First-principles data

formula & space group & case & theory & remark & result & measured \\
\hline
Ti$_{2}$V$_{3}$N$_{5}$ & P-6m2 & - & r2SCAN meta-GGA & doubtful & atomic volume 9.0 Å3/atom & - \\
InAlBSb$_{3}$ & Cc & - & DFT (PBEsol) & - & atomic volume 26.5 Å3/atom & - \\
WMo$_{2}$Pt & Amm2 & - & PET-MAD-S 1.6 (machine-learned potential) & - & Voigt–Reuss–Hill shear modulus 89.99 GPa; VRH Young's modulus 240.7 GPa; ν$_{VRH}$ 0.338; speed of sound (longitudinal, polycrystalline) 4.909 km/s; polycrystalline transverse sound velocity 2.431 km/s; Debye temperature from elastic wave velocities 325.4 K & - \\
CsNa$_{2}$AsSe$_{4}$ & I-42m & on the lattice of CsNa2SbSe4 & HSE06 hybrid DFT & - & calculated E$_{g}$ 2.49 eV & - \\
Pb$_{5}$Si$_{4}$C$_{3}$ & Pm & at 1 GPa & PET-OMat-S (machine-learned potential) & - & atomic volume 23.5 Å3/atom & - \\
NaGaSi & P4/nmm & - & MACE-MPA-0 (machine-learned potential) & - & frequency of the lowest Γ-point optical mode (negative values denote imaginary frequencies) 80.99 cm-1 & - \\
Ta$_{3}$Co$_{4}$Ge$_{2}$Si$_{2}$ & Immm & - & MACE-MPA-0 (machine-learned potential) & - & atomic volume 13.4 Å3/atom & - \\
NbMoCo10 & R-3 & - & DFT (PBEsol) & - & D(E) averaged from about 0.4 eV below to about 0.4 eV above E$_{F}$ 1.266 states/eV per atom; spin polarisation in the vicinity of the Fermi level -30.39 %; largest on-site spin moment 1.140 μB & - \\
BaCaTi$_{2}$O$_{6}$ & Amm2 & +3% biaxial strain in the (010) plane & DFT (PBEsol) & doubtful & harmonic average of the effective mass of holes over crystal directions 1.509 m_e & - \\
plutonium antimonide (PuSb) & P6$_{3}$/mmc & - & MACE-MPA-0 (machine-learned potential) & - & incompressibility 49 GPa & PuSb (Fm-3m): bulk modulus = 68 GPa \\
Ag$_{3}$TlGa$_{2}$S$_{6}$ & I-4 & - & DFT (PBEsol) & without LO-TO splitting & maximum zone-center phonon frequency (no LO-TO splitting) 355 cm-1 & - \\
Na$_{2}$LiMnH$_{6}$ & P-3m1 & - & WC & - & total magnetic moment per atom 0.20 μB/atom & - \\
ScPt$_{2}$Sn & Cmcm & - & r2SCAN meta-GGA & - & atomic volume 18.6 Å3/atom & ScPt2Sn (Fm-3m): volume = 17.28 Å³/atom (diffraction) \\
AsS$_{3}$F & Pc & - & SOGGA11 & doubtful: it includes the strain energy of another functional's geometry & formation enthalpy -0.25 eV/atom & - \\
WMo$_{2}$Te$_{6}$ & C2/m & +2.4% biaxial strain in the (001) plane & r²SCAN+rVV10 & - & unit-cell edge length a 15.03 Å; b 3.596 Å; lattice constant c 10.65 Å; crystallographic density D$_{x}$ 7.864 g/cc; ⟨d$_{NN}$⟩ 2.685 Å; shortest Mo nearest-neighbour distance 2.590 Å & - \\
titanium(II) selenide (TiSe) & Pnma & -1.2% biaxial strain in the (001) plane & SevenNet-0 (machine-learned potential) & - & E$_{strain}$ 2.027 meV per atom; average in-plane normal stress (+ tensile, − compressive) -1.552 GPa & - \\